First-principles data

Calculations on CrPd2 [P21/m] (-2.4% biaxial strain in the (001) plane) with PET-OMat-S (machine-learned potential) yield a mean atomic volume of 14.6 Å3/atom.
Calculations on orthorhombic MgGa2SiAs4 [Ama2, No. 40] with r2SCAN yield a mean atomic volume of 23.2 Å3/atom.
With PBEsol, we obtain for rhombohedral IrCo3Ni3 [R3m, No. 160] a mean atomic volume of 11.2 Å3/atom.
Calculations on RbRuS2 [C2/c] with PBEsol yield a mean atomic volume of 25.0 Å3/atom.
Calculations on orthorhombic CBr4N2S3 [Pna2_1, No. 33] (pressure: 1 GPa) with r2SCAN+D3(BJ) yield a mean atomic volume of 22.2 Å3/atom.
Calculations on Rh7Si [Fm-3m] with PBEsol yield a mean atomic volume of 13.3 Å3/atom.
With r2SCAN, we obtain for tetragonal Hf3NbO8 [P-4m2, No. 115] a mean atomic volume of 10.8 Å3/atom.
Calculations on tetragonal carbon dioxide (CO2) [P4_2/mnm, No. 136] (pressure: 4 GPa) with rev-vdW-DF2 yield a mean atomic volume of 11.4 Å3/atom. In the lab, CO2 (Pa-3) at ambient pressure shows a volume of 14.82 Å³/atom (150 K, diffraction).
With r2SCAN, we obtain for FeCdSn5 [Ama2] a mean atomic volume of 24.0 Å3/atom.
Calculations on HfSeS4 [P2/m] with rev-vdW-DF2 yield a mean atomic volume of 21.8 Å3/atom.
Calculations on monoclinic zirconium trisulphide (ZrS3) [P2_1/m, No. 11] (-2.25% [001] uniaxial strain) with PET-OMat-S+D3(BJ) (machine-learned potential) yield a mean atomic volume of 19.8 Å3/atom.
With SevenNet-l3i5 (machine-learned potential), we obtain for tetragonal Pd8Ag [I4/mmm, No. 139] a mean atomic volume of 15.8 Å3/atom.
Calculations on 1T-TaTe2 [P-3m1] with rev-vdW-DF2 yield a mean atomic volume of 26.9 Å3/atom. Experimentally, TaTe2 (C2/m) has a volume of 26.32 Å³/atom (diffraction).
Calculations on FeSi-type ruthenium monosilicide (+0.8% [110] uniaxial strain) with r2SCAN yield a mean atomic volume of 13.1 Å3/atom.
Calculations on rhombohedral CuIn2PtO6 [R3, No. 146] with MACE-MPA-0 (machine-learned potential) yield a mean atomic volume of 12.0 Å3/atom.
Calculations on cubic ZrTa3C4 [Pm-3m, No. 221] with PET-MAD-S 1.6 (machine-learned potential) yield a mean atomic volume of 11.6 Å3/atom.
Calculations on rhombohedral Hf5W2 [R-3m, No. 166] with HSE06 yield a mean atomic volume of 20.6 Å3/atom.
Calculations on rhombohedral V2IrCo [R-3m, No. 166] with HSE06 (remark: not the ground state; doubtful) yield a mean atomic volume of 13.4 Å3/atom.
With PET-OMat-S (machine-learned potential), we obtain for tetragonal BaRhPb3 [I4mm, No. 107] a mean atomic volume of 30.2 Å3/atom.
Calculations on CdSe [P63/mmc] with PET-OMat-S (machine-learned potential) yield a mean atomic volume of 24.1 Å3/atom. When CdSe (P63mc) is measured, the volume is 28.05 Å³/atom (diffraction).
With r2SCAN, we obtain for trigonal zinc titanium nitride (ZnTiN2) [P3m1, No. 156] a mean atomic volume of 10.6 Å3/atom.
With PET-MAD-S 1.6 (machine-learned potential), we obtain for orthorhombic WCrNi [Imma, No. 74] (under biaxial strain of -2% in the (010) plane) a mean atomic volume of 12.2 Å3/atom.
With PET-OMat-S (machine-learned potential), we obtain for tetragonal BaRh2B2 [I4/mmm, No. 139] a mean atomic volume of 17.9 Å3/atom. Measurements on BaRh2B2 (I4/mmm) find a volume of 17.24 Å³/atom (diffraction).
With PBEsol, we obtain for TiNi2Ga [P4/mmm] (+0.8% biaxial strain in the (001) plane) a mean atomic volume of 12.7 Å3/atom. In experiments on unstrained TiNi2Ga (Fm-3m), the volume is 12.71 Å³/atom (diffraction).